Compound  Space group  System  Theory  Result  expt.
Rh₂SrH₆  Fd3̄m, no. 227  -  r2SCAN meta-GGA  H Bader charge -0.31 e  -
Sr2MnGaO5  Cmc21  -  r2SCAN meta-GGA  highest magnetic moment on any atom 3.09 μB; magnetization 0.40 T; energy advantage of parallel spin alignment over the best alternative arrangement 3 meV per magnetic atom  Sr2MnGaO5 (Ima2): ordered moment = 3.16 μB (for Mn, neutron powder diffraction)
Sn₂Cu₂Ca₆Se₉  R3̄m, no. 166  -  r2SCAN meta-GGA  E_form -1.54 eV/atom  -
AlNi₂Sc₂Si  Pmc2₁, no. 26  -  r2SCAN meta-GGA  ρ 4.75 g/cm3; energy above the convex hull of competing phases 24 meV/atom; E_coh 5.02 eV/atom; electronic density of states at the Fermi level N(EF) 0.54 per eV per atom  -
PbTlI₃  Cmcm, no. 63  -  r2SCAN meta-GGA  electronic part of the relative permittivity at the r²SCAN level 6.15  -
TaTe₂  Cm, no. 8  -  r2SCAN+rVV10  cell volume per atom 27.4 Å3/atom  TaTe2 (C2/m): volume = 26.32 Å³/atom (diffraction)
EuCuSn2  Cmcm  -  r2SCAN meta-GGA  cell volume per atom 24.4 Å3/atom  -
CrTlCl₃  P3₁21, no. 152  -  r2SCAN+U  highest magnetic moment on any atom 3.48 μB; magnetization 0.38 T; energy advantage of parallel spin alignment over the best alternative arrangement 64 meV per magnetic atom  -
CrScF₅  P2₁/m, no. 11  -  r2SCAN+U+rVV10  E_form -3.56 eV/atom  -
Na₂H₅B  Pmc2₁, no. 26  -  PBEsol, Reuss's bound at 300 K  PBEsol Reuss bulk modulus KR at 300 K 14 GPa  -
V₃CAs  Pnma, no. 62  -  r2SCAN meta-GGA  E_form -0.52 eV/atom  -
VFeKO₄  Cc, no. 9  -  r2SCAN+U  ρ 2.97 g/cm3; energy above the convex hull of competing phases 32 meV/atom  -
GdIBr  R3m, no. 160  -  r2SCAN+rVV10  cell volume per atom 33.1 Å3/atom  -
NbTe₂IBr₅  P1̄, no. 2  -  r2SCAN+rVV10  E_form -0.65 eV/atom  -
Sc₂CaO₄  Fd3̄m, no. 227  no spin  r2SCAN meta-GGA  cell volume per atom 13.3 Å3/atom  Sc2CaO4 (Pnma): volume = 12.20 Å³/atom (diffraction)
SnNa₄S₄  P4̄2₁c, no. 114  -  r2SCAN meta-GGA  ρ 2.64 g/cm3; energy above the convex hull of competing phases -32 meV/atom; E_coh 3.30 eV/atom  density = 2.64 g/cm³ (tetragonal, experimental density)